First-principles data

Within PBEsol, SnCSi14 in #111 is found to have a lattice parameter along the a axis of 5.368 Å and a c-axis length of 10.66 Å.

TiMoN (titanium molybdenum nitride) in #119 was studied in PBE, where its lattice parameter along the a axis equals 4.246 Å, its c-axis length equals 8.028 Å, its mass density equals 7.242 g cm⁻³, its average nearest-neighbor distance equals 2.083 Å and its shortest interatomic distance equals 2.079 Å.

Within PBEsol, SrIrP (strontium iridium phosphide) in #198 is found to have a lattice parameter along the a axis of 6.309 Å. In experiments on SrIrP (P213), a = 6.325 Å (powder diffraction).

Within PBEsol, FeNiB2 in I-4m2 is found to have a lattice parameter along the a axis of 2.925 Å and a c-axis length of 14.54 Å.